Computed values

MgZn₄S₃Te₂ (R3m, no. 160)
functional: LDA
volume per atom: 23 Å3/atom

Au2ZnSnSe3S (Cm)
functional: PBEsol
volume per atom: 24 Å3/atom

L21 HfNi₂Sn
functional: optB86b-vdW
volume per atom: 15 Å3/atom
measured: volume = 15.19 Å³/atom (diffraction)

Hf2SiN (Immm)
functional: LDA
volume per atom: 15 Å3/atom